HSEsol run on CuHgRbTe2 (I-4m2, no. 119) finished: ΔE_f = -0.51 eV/atom
r2SCAN+U run on FePO4 (I-4) finished: energy difference ΔE = E(AFM) − E(FM) with both states in the same structure = -14.9 meV per magnetic atom, change in the magnetic energy difference (antiparallel minus parallel) per 1% volume increase = -0.29 meV per magnetic atom, ratio of local moment magnitudes in the ferromagnetic state to those in the antiferromagnetic state = 1.00
r2SCAN run on MgRh2Se4 (Fd-3m, no. 227) finished: magnetization M = 0.00 μB/atom
r2SCAN run on Ag7ZrF15 (R3m) (remark: the magnetic order is undecided) finished: max. atomic moment = 0.50 μ_B, μ_0M_s = 0.14 T, magnitude of the spin polarization at the Fermi level = 100 %, min(E_non-FM) − E_FM = 0.0 meV per magnetic atom
r2SCAN run on LaCuAu (P63/mmc) finished: magnetization M = 0.00 μB/atom
r2SCAN+rVV10 run on BiTh2 (I4/mmm, no. 139) finished: atomic volume = 31.6 Å3/atom
PBEsol run on Na2O5SiV (P4/nmm, no. 129) finished: atomic volume = 11.7 Å3/atom
r2SCAN+rVV10 run on Cu2GdLuSe4 (P2/m, no. 10) finished: max. atomic moment = 6.97 μ_B, μ_0M_s = 0.00 T, min(E_non-FM) − E_FM = -1 meV per magnetic atom
r2SCAN+rVV10 run on BaGaRbTe5Th (Cmc2_1, no. 36) finished: atomic volume = 37.7 Å3/atom
r2SCAN+U run on strontium manganite (C222_1, no. 20) finished: magnetization M = 0.00 μB/atom
r2SCAN run on HfN4YZr2 (R3m, no. 160) finished: bulk elastic modulus = 242 GPa
r2SCAN0 run on ilmenite-type MgGeO3 (R-3) finished: theoretical E_g (direct) = 7.66 eV, mass per unit volume = 5.09 g/cm^3, E_hull (compound itself excluded from the hull) = 9 meV atom⁻¹ [experimental value: density 4.97 g/cm³ (ilmenite); MgGeO3 (Pbca): optical gap 5.68 eV (polycrystal, 295 K, diffuse reflectance)]
r2SCAN+U run on Fe5Na3O8 (P-4, no. 81) finished: ΔE_f = -1.68 eV/atom
r2SCAN run on GaO6Pb2Ta (Fm-3m, no. 225) finished: mass per unit volume = 10.09 g/cm^3, E_hull (compound itself excluded from the hull) = 51 meV atom⁻¹, cohesive energy (E_coh) = 5.46 eV/atom
PBE run on V5B4S4 (Imm2) finished: atomic volume = 11.5 Å3/atom
PBE run on silicon nitride (R3c, no. 161) finished: theoretical E_g (direct) = 4.29 eV [experimental value: Si3N4 (cubic spinel, Fd-3m): band gap 4.8 eV (powder, soft X-ray absorption and emission spectroscopy)]